## ordered PdGe$_{0.5}$Si$_{0.5}$ (space group Pmc2$_1$), +1.5% shear strain between [001] and [010]
DFT (PBE) results
average DOS within approximately ±0.2 eV of the Fermi level: 0.255 states/eV per atom
strain-induced change in total energy: 0.937 meV atom⁻¹
shear stress τ: 1.243 GPa

## As1 Na6 O8 P1 (space group P23), at 7.5 GPa
DFT (PBEsol) results
theoretical VBM–CBM gap: 3.80 eV

## Ag5 Ni1 Sn2 (space group Pmm2)
vdW-DF results
formation enthalpy: 0.10 eV per atom

## Ba3 P2 S1 Zn1 (space group P4/mmm), at 1.5 GPa
PBE+D3(BJ) results
lowest q = 0 optical phonon frequency ν$_{opt}$ (minus sign if imaginary): 16.52 cm^-1

## InAlO3 (space group R32)
DFT (PBEsol) results
remark: doubtful
hole eff. mass (directional harmonic avg.): 1.692 m_e

## CuPt-ordered Ga$_{0.5}$Al$_{0.5}$As, -1.5% uniaxial strain along [0001]
DFT (PBE) results
hole eff. mass (directional harmonic avg.): 0.147 m_e
strain-induced change in total energy: 2.028 meV atom⁻¹
axial stress under uniaxial loading (tensile positive): -1.840 GPa

## Al1 B1 N1 P1 (space group P$\bar{6}$m2), +2% uniaxial strain along [11-20]
DFT (PBE) results
remark: doubtful: the gap is so narrow that the bands may be crossed or inverted
theoretical VBM–CBM gap: 0.14 eV

## ordered W$_{0.125}$Mo$_{0.875}$N (space group P2/m), +3% uniaxial strain along [100]
r2SCAN meta-GGA results
average DOS within approximately ±0.4 eV of the Fermi level: 0.395 states/eV per atom

## ordered Si$_{0.5}$Ge$_{0.5}$ (space group Pmma), +5.4% shear strain between [010] and [100]
DFT (PBEsol) results
theoretical VBM–CBM gap: 0.00 eV
lab value: Si0.5Ge0.5 (alloy, amorphous): optical gap 1.45 eV (film, hydrogenated a-Si,Ge:H, about 50 at.% Ge, glow discharge, Tauc plot)

## Ge2 N4 Si1 (space group Pm), +2.4% shear strain between [001] and [010]
MACE-MPA-0 (machine-learned potential) results
strain-induced change in total energy: 1.454 meV atom⁻¹
shear stress τ: 1.633 GPa

## Mo2CoS4 (space group C2/m), +1.5% biaxial strain in the (001) plane
DFT (PBEsol) results
average DOS within approximately ±0.2 eV of the Fermi level: 0.545 states/eV per atom
strain-induced change in total energy: 4.776 meV atom⁻¹
average in-plane stress (tensile positive): 3.501 GPa

## In3P2Sb (space group I-4m2), at 4.5 GPa
DFT (PBEsol) results
length of lattice vector a: 4.218 Å
lattice parameter c: 17.81 Å
crystal density: 5.538 g/cm3
mean nearest-neighbour (NN) spacing: 2.550 Å
minimum first-shell coordination distance d$_{min}$ of P: 2.518 Å
maximum first-shell bond length around phosphorus: 2.519 Å

## ordered W$_{0.5}$Mo$_{0.5}$Se$_{1.75}$Te$_{0.25}$ (space group P3m1), -4.5% biaxial strain in the (0001) plane
GLLB-SC results
hole eff. mass (directional harmonic avg.): 0.666 m_e

## InBNP (space group P3m1)
DFT-LDA results
formation enthalpy: -0.17 eV per atom

## tetragonal Zn$_3$P$_2$, +1% biaxial strain in the (001) plane
rSCAN results
theoretical min. direct gap: 0.539 eV
lab value: unstrained Zn3P2 (P42/nmc): band gap 1.5 eV

## Ca1 Sb2 Zn2 (space group P$\bar{3}$m1)
DFT (PBEsol) results
crystal density: 5.537 g/cm3
mean nearest-neighbour (NN) spacing: 2.776 Å
length of lattice vector a: 4.419 Å
lattice parameter c: 7.348 Å
average distance from the Sb site to its 4 nearest neighbors: 2.699 Å
lab value: a = 4.441 Å

## Ni1 Pt1 Si1 (space group I$\bar{4}$m2), on the lattice of PtPdSi
DFT (PBEsol) results
mean nearest-neighbour (NN) spacing: 2.454 Å
average distance from the Ni site to its 4 nearest neighbors: 2.454 Å

## Sb2 Se2 Te1 (space group R$\bar{3}$m), -1% biaxial strain in the (0001) plane
PET-MAD-S 1.6+D3(BJ) (machine-learned potential) results
lowest q = 0 optical phonon frequency ν$_{opt}$ (minus sign if imaginary): 62.25 cm^-1

## ordered CuGa$_{0.5}$In$_{0.5}$Se$_2$ (space group I$\bar{4}$), +2.4% biaxial strain in the (001) plane, other dimensions held
r2SCAN meta-GGA results
remark: doubtful: the gap is so narrow that the bands may be crossed or inverted
theoretical min. direct gap: 0.139 eV

## Ba1 Nb3 O9 Sr2 (space group P4/mmm)
DFT (PBEsol) results
volume per atom: 13.2 Å³ per atom

## Bi1 Sb1 Te4 Tl2 (space group C2/m)
DFT (PBE) results
formation enthalpy: -0.26 eV per atom

## Cu1 H2 Li1 (space group R$\bar{3}$m), started as R-3m
optB88-vdW results
remark: doubtful: it includes the strain energy of another functional's geometry
formation enthalpy: -0.17 eV per atom

## ordered SnSe$_{0.5}$Te$_{0.5}$ (space group P4/mmm), at 1.5 GPa
DFT (PBEsol) results
elastic constant C$_{44}$: 13.72 GPa
polycrystalline Poisson's ratio ν (Hill average): 0.281
polycrystalline longitudinal elastic wave velocity v$_l$: 3.822 km s⁻¹
v$_t$ (polycrystal): 2.110 km s⁻¹
Debye temperature (elastic): 230.4 K

## Li2 Se2 Ta1 (space group P$\bar{4}$m2)
WC results
average DOS within approximately ±0.2 eV of the Fermi level: 0.813 states/eV per atom